Calculations on BaO₆PbZr₂ [R3, rhombohedral] with HSE06 hybrid DFT yield a volume per atom of 16.6 Å3/atom.
Calculations on a (110)-oriented surface of Lu₂O₇Zr₂ [C2/m, monoclinic] (t_film = 5.4 Å) with HISS yield a calculated lowest direct band-gap energy E_dir of 5.576 eV.
Calculations on Pb at the Ga position (Pb(Ga)) in GaNi₄Zr [F-43m, cubic] (1 in every 4 substituted) with MACE-MPA-0 (machine-learned potential) yield an energy of substitution of 1.43 eV.
Calculations on neutral Cl on the S site (Cl(S)) in a sheet of AlClS (36-atom simulation cell) with HSE06 hybrid DFT yield a calculated widest DOS gap near the Fermi level E_F of 4.038 eV and a largest local magnetic moment (spin contribution) of 0.026 μ_B.
Calculations on Al₅AuNi₂ [P2, monoclinic] with OFR2 yield a calculated band gap of 0.00 eV.
With r2SCAN meta-GGA, we obtain for Sb at the In position (Sb(In)) in InTe-II (x_Sb = 3.7%) an a of 6.245 Å.
Calculations on a (110)-oriented surface of ordered CoGa₀.₈Al₀.₂ [P4/mmm, tetragonal] (t_film = 8.0 Å) with r2SCAN meta-GGA yield a surface energy γ of 1.81 J m-2.
Calculations on BaMgNa₂O₈P₂ [P-3, trigonal] with r2SCAN meta-GGA yield an a of 5.300 Å and a c of 6.966 Å. Experiment gives it a = 5.304, c = 6.992 Å (diffraction).
Calculations on As at the O position (As(O)) (next to 4 Cu) in Ag₂Cu₂O₃ [Fddd, orthorhombic] (1 in every 12 substituted) with DFT-LDA (remark: doubtful: it includes the strain energy of another functional's geometry) yield an energy of substitution of 2.11 eV.
Calculations on N at the O position (N(O)) in a sheet of Cl₄OOsTl (1 in every 4 substituted) with MVS yield a work function Φ of 6.87 eV.
Calculations on Sn at the Si position (Sn(Si)) (6-fold site) in Ni₆Si₄Zr [P-6m2, hexagonal] (1 in every 12 substituted) with GGA-PBEsol yield a DOS within ~0.4 eV of E_F of 0.506 states/eV per atom.
With GGA-PBEsol, we obtain for Cd₂NbO₇Ta [Cm, monoclinic] a calculated band gap of 3.21 eV.
Calculations on Mo6NiGa [Pm-3] with BEEF-vdW yield a volume per atom of 15.0 Å3/atom.
Calculations on C₃Nb₃Zr [R3m, rhombohedral] with rMS-RPBEl yield a DOS within ~0.4 eV of E_F of 0.540 states/eV per atom.
Calculations on ordered Ir₂Si₀.₅Ge₀.₅ [Pmn2₁, orthorhombic] with MACE-MPA-0 (machine-learned potential) yield a bulk modulus K of 332 GPa.
Calculations on Ge at the Pb position (Ge(Pb)) (site 1 of 3) in Pb₄Se₃Sn₄Te₅ [Cm, monoclinic] (1 in every 8 substituted) with r²SCAN+rVV10+SOC (remark: doubtful: it includes the strain energy of another functional's geometry) yield an energy of substitution of 0.90 eV.